At the DFT (PBE) level, monoclinic MgZn<sub>6</sub>O<sub>7</sub> (Cm) (+0.5% (001) biaxial strain) shows a cell volume per atom of 12 Å^3/atom. At the DFT (PBE) level, monoclinic Hf<sub>2</sub>Nb<sub>2</sub>Si<sub>3</sub>Ge (Pm) (remark: doubtful: it includes the strain energy of another functional's geometry) shows a formation enthalpy of -0.6 eV atom⁻¹. At the DFT (PBE) level, 3R-WSe<sub>2</sub> shows a computed direct band gap of 1.615 eV. In experiments on WSe2 (P63/mmc), the smallest direct gap is 1.69 eV (0 K, reflectance of the A exciton). According to DFT (PBE), a 2D form of Cu<sub>2</sub>WS<sub>2</sub>Se<sub>2</sub> (both in-plane lattice constants changed by -1.6%) (remark: doubtful) has an EA of 4.1 eV. According to DFT (PBEsol), orthorhombic RbNaLi<sub>2</sub>Cl<sub>6</sub> (Pmm2) (1.5 GPa) has a cell volume per atom of 22 Å^3/atom. At the DFT (PBE) level, monoclinic Mn<sub>5</sub>Pt<sub>2</sub>Pd<sub>3</sub> (P2/m) (+3.6% (010) biaxial strain) shows a cell volume per atom of 16 Å^3/atom. At the LDA (VWN) level, tetragonal ScZnTlC<sub>2</sub> (P-4m2) (remark: doubtful) shows an average DOS within approximately ±0.2 eV of the Fermi level of 0.246 states/eV per atom. At the r2SCAN meta-GGA level, tetragonal CaLaAlO<sub>4</sub> (I4mm) shows a direction-averaged hole mass m<sub>h</sub> (harmonic mean) of 1.393 m₀. According to rSCAN, hexagonal Mn<sub>2</sub>OS (P-6m2) (10 GPa) has a magnetization M of 1.5 Bohr magnetons per atom. At the DFT (PBEsol) level, CoNi2Cu2 (R3m) (at 10 GPa) shows a cell volume per atom of 10 Å^3/atom. According to GW (G₀W₀@PBE), ZrO2 (P42/nmc) (-2.4% biaxial strain in the (001) plane) has a computed direct band gap of 5.838 eV. In the lab, ZrO2 (tetragonal, P42/nmc) shows a smallest direct gap of 5.87 eV (film, nanostructure, 5 nm layers in Al2O3 nanolaminate, Al2O3 absorption subtracted, optical transmission and reflection). According to revTPSS, monoclinic Hf<sub>2</sub>Ti<sub>2</sub>CN<sub>3</sub> (Cm) (+0.8% (001) biaxial strain) has an average DOS within approximately ±0.2 eV of the Fermi level of 0.355 states/eV per atom. At the PET-OMat-S (machine-learned potential) level, tetragonal BaTiO3 (P4mm) (at 5 GPa) shows a softest optical mode frequency at q = 0 (negative if unstable) of -126.8 cm-1. According to non-SCC DFTB (tight binding), SiO2 (Pna21) (-3% uniaxial strain along [001]) has an energy relative to the unstrained structure of 3.010 meV atom⁻¹ and a uniaxial stress σ (positive in tension) of -2.270 GPa. At the DFT (PBE) level, Na2MnNiO4 (I-4m2) (-0.8% biaxial strain in the (100) plane) shows an average DOS within approximately ±0.2 eV of the Fermi level of 0.266 states/eV per atom, a spin polarization near the Fermi level of 25.70 % and a largest atomic spin magnetic moment of 3.348 μ_B. At the r2SCAN meta-GGA level, alpha-WP<sub>2</sub> ([010]–[001] shear strain: +3%) shows a mean nearest-neighbour distance of 2.384 Å, a min. P–1NN distance of 2.189 Å and a first-shell P bond distance (max.) of 2.766 Å.